DFT results

RbAgCuTaS4 (space group Ama2) | HSE06 | computed band gap 3.02 eV
Sr3Sn2Se5 (space group C2/m) | r2SCAN+rVV10 | computed band gap 1.89 eV
MnSc4AlNb6O24 (space group P-1) | r2SCAN | computed band gap 1.21 eV
CsSc3Nb2W2O16 (space group P2/c) | HSE06 | computed band gap 4.90 eV
TaMnSi4 (space group P4/mmm) | r2SCAN | computed band gap 0.00 eV
HfSnS3 (space group Pnma) | HSE06 | computed band gap 1.32 eV
GaAlTe2 (space group P-1) | HSE06 | computed band gap 1.97 eV
GaTi2(PO4)3 (space group R-3c) | HSE06 | computed band gap 3.64 eV
Ba6Lu2Al4O15 (space group P2/c) | r2SCAN | computed band gap 4.46 eV
Li7Ga9S16 (space group P1) | HSE06 | computed band gap 2.36 eV
Sr2WO5 (space group Pnma) | HSE06 | computed band gap 4.44 eV; vs experimental value: Sr2WO5 (Pna21): band gap 4.0 eV (powder, UV-vis diffuse reflectance)
Ti6TeS14 (space group R-3) | HSE06+D3 | computed band gap 1.06 eV
GdBi30CrSe40S8 (space group P1) | HSE06 | computed band gap 0.70 eV
chalcopyrite-ordered InGaAs2 | r2SCAN | computed band gap 0.45 eV; vs experimental value: Ga0.5In0.5As (alloy): band gap 0.8 eV (polycrystal, 100 K, direct, n = 5e16 to 2.5e18 cm-3, photoconductivity)
In2SeS2 (space group Cc) | HSE06 | computed band gap 1.48 eV
ZrTiHSe (space group P4/nmm) | r2SCAN+rVV10 | computed band gap 0.00 eV
BaSrTa2O7 (space group Immm) | HSE06 | computed band gap 3.76 eV
W8Sb16O47S (space group P1) | r2SCANh | computed band gap 2.03 eV
Ta15NbW16O87Te (space group Cm) | HSE06 | computed band gap 2.35 eV
ZrIr (space group Cmcm) | r2SCAN | computed band gap 0.00 eV
B2AsP (space group P3m1) | HSE06 | computed band gap 1.61 eV
nepheline (NaAlSiO4) (space group P63) | HSE06 | computed band gap 6.29 eV
LiSbS2 (space group R-3) | HSE06 | computed band gap 1.84 eV
NaH (space group Fm-3m) | r2SCAN+rVV10 | computed band gap 4.40 eV